Simulation summary

PBEsol+D3(BJ) run on ordered In0.5Al1.5O3 in R3, under biaxial strain of -1% in the (0001) plane finished: energy difference ΔE with respect to the unstrained lattice = 2.982 meV/atom, avg. in-plane stress (+ = tension) = -5.168 GPa
HSEsol run on Ba2HgFeS4 in P4/mmm, under biaxial strain of -1% in the (110) plane finished: calculated band gap = 0.00 eV
r2SCAN run on C3Si5 in R3m finished: cell volume per atom = 12.4 Å^3/atom
MACE-MPA-0 (machine-learned potential) run on Au2AsPO8 in C2 (remark: doubtful: it relaxed to a cell whose proportions differ from the given one's by over 8%; without LO-TO splitting) finished: maximum zone-center phonon frequency (no LO-TO splitting) = 921 cm^-1
r2SCAN run on CdRuPBi in R3m finished: density of states N(E) averaged over approximately EF ± 0.2 eV = 0.515 states/eV per atom, Fermi velocity averaged over the Fermi surface = 5.461 10⁵ m/s
HSE06@PBE run on SnSSe, two-dimensional crystal, -2.4% uniaxial strain along the shortest lattice vector finished: calculated band gap = 1.47 eV
PET-OMat-S (machine-learned potential) run on zinc metasilicate in Ibam, +2.4% [001] uniaxial strain, lateral dimensions fixed finished: energy difference ΔE with respect to the unstrained lattice = 7.325 meV/atom, tension-positive uniaxial stress = 6.719 GPa
HSE06@PBE run on ordered MgS0.5Se0.5 in P-4m2, under biaxial strain of +1.2% in the (001) plane finished: calculated min. direct gap = 3.668 eV
MACE-MPA-0+D3(BJ) (machine-learned potential) run on BaMgTi2O6 in Pmm2 finished: lowest zone-centre optic mode frequency (negative when imaginary) = 124.7 cm^-1
SCAN run on ordered AlTe0.5Se0.25S0.25 in P3m1, in the Ga4Te2SeS lattice finished: directional harmonic mean hole mass ⟨1/mh*⟩⁻¹ = 0.349 mₑ
rSCAN run on FeB-type YNi in Pnma, under biaxial strain of +1.6% in the (001) plane finished: density of states N(E) averaged over approximately EF ± 0.2 eV = 0.700 states/eV per atom
MACE-MPA-0 (machine-learned potential) run on WNb6 in Fmmm, [100] axis strained uniaxially by +1.2% finished: cell volume per atom = 18.0 Å^3/atom
PBEsol run on PbMgSSe in P4/mmm (remark: without LO-TO splitting) finished: maximum zone-center phonon frequency (no LO-TO splitting) = 163 cm^-1
PBEsol run on ordered Mg0.5Zn0.25Cd0.25O in P-4m2 (remark: doubtful) finished: directional harmonic mean hole mass ⟨1/mh*⟩⁻¹ = 0.698 mₑ
LDA (VWN) run on CsCl-type SrCd finished: density of states N(E) averaged over approximately EF ± 0.2 eV = 0.676 states/eV per atom, Fermi velocity averaged over the Fermi surface = 5.785 10⁵ m/s
PBE run on TiMoS2Se2, two-dimensional crystal finished: calculated band gap = 0.00 eV
HSE06 run on ordered RuGe0.5Si0.5 in P2_1, +1.5% [010] uniaxial strain, lateral dimensions fixed (remark: doubtful: the step to a band edge, which was taken from another method's bands, may not hold here) finished: calculated band gap = 0.57 eV [expt.: unstrained RuGe0.5Si0.5 (alloy, P213): band gap = 0.2 eV (electrical transport)]
PBE+D3(BJ) run on SnCdO2 in P2_1/m finished: ⟨d⟩ from the Cd site to its 4 NNs = 2.306 Å
PBEsol run on lanthanum yttriate in P3m1 finished: VRH shear modulus G = 40.04 GPa, modulus of elasticity (Hill average) = 109.2 GPa, single-crystal elastic constant C11 = 225.0 GPa, single-crystal elastic constant C12 = 144.8 GPa, single-crystal elastic constant C13 = 89.99 GPa
PBEsol run on body-centered cubic elemental sodium finished: density of states N(E) averaged over approximately EF ± 0.2 eV = 0.459 states/eV per atom, Fermi velocity averaged over the Fermi surface = 10.64 10⁵ m/s, VRH shear modulus G = 2.82 GPa, modulus of elasticity (Hill average) = 7.56 GPa, single-crystal elastic constant C11 = 8.85 GPa, single-crystal elastic constant C12 = 7.42 GPa [expt.: shear modulus = 2.52 GPa (bcc), Young's modulus = 6.8 GPa (bcc), C11 = 7.3 GPa (cubic, single crystal, 298 K, adiabatic), C12 = 6.3 GPa (cubic, single crystal, 298 K, adiabatic)]
PBE run on Au2PdSn in P-6m2 finished: density of states N(E) averaged over approximately EF ± 0.2 eV = 0.457 states/eV per atom
PBEsol run on ScYAlN3 in Imm2 (remark: doubtful) finished: electron effective mass = 0.28 mₑ
LDA run on Pb4SSe3 in Pmm2 (remark: doubtful: the gap is so narrow that the bands may be inverted) finished: electron effective mass = 0.12 mₑ
PBE run on cubic BaTiO3 in Pm-3m finished: lattice parameter a = 4.016 Å, crystallographic density Dx = 5.978 g/cc, average nearest-neighbor distance = 2.174 Å, shortest center-to-vertex distance in the Ti coordination polyhedron = 2.008 Å, longest center-to-vertex distance in the Ti coordination polyhedron = 2.008 Å [expt.: a = 4.005 Å (cubic perovskite, above 120 C), density = 6.02 g/cm³ (cubic)]
PBE run on Mg7Nb in Fm-3m finished: polycrystalline longitudinal elastic wave velocity vl = 5.908 km/s, transverse sound velocity vt of the polycrystalline aggregate = 3.382 km/s, Debye temperature from elastic constants = 404.2 K
PET-OMat-S (machine-learned potential) run on Pb2ZrTiO6 in P4/mmm finished: cell volume per atom = 13.6 Å^3/atom
PBEsol+D3 run on dicalcium cuprate in Immm, +3.6% shear deformation between [001] and [100] finished: density of states N(E) averaged over approximately EF ± 0.2 eV = 0.119 states/eV per atom
r2SCAN run on ε-GaTe in P-6m2 (remark: doubtful: it includes the strain energy of another functional's geometry) finished: energy per atom referenced to the P63/mmc structure = 0.55 meV/atom
HSEsol run on Pb2TiSnO6 in Fm-3m (remark: doubtful: the step to a band edge, which was taken from another method's bands, may not hold here) finished: calculated band gap = 4.12 eV
PBE0@PBE run on LaYHf2O7 in Imma, under biaxial strain of +0.5% in the (100) plane finished: calculated band gap = 6.23 eV
PBE run on LiAgGa2Si2 in P-3m1, 3 GPa (remark: doubtful) finished: lattice parameter a = 4.101 Å, c = 6.919 Å, average nearest-neighbor distance = 2.551 Å, shortest center-to-vertex distance in the Ga coordination polyhedron = 2.441 Å, longest center-to-vertex distance in the Ga coordination polyhedron = 2.705 Å
PBEsol run on HfWCoSi2 in I-4m2, under biaxial strain of -1.5% in the (001) plane finished: density of states N(E) averaged over approximately EF ± 0.2 eV = 0.818 states/eV per atom, spin polarization near the Fermi level = -33.89 %, largest local magnetic moment (spin contribution) = 0.847 Bohr magnetons, energy difference ΔE with respect to the unstrained lattice = 5.006 meV/atom, avg. in-plane stress (+ = tension) = -3.837 GPa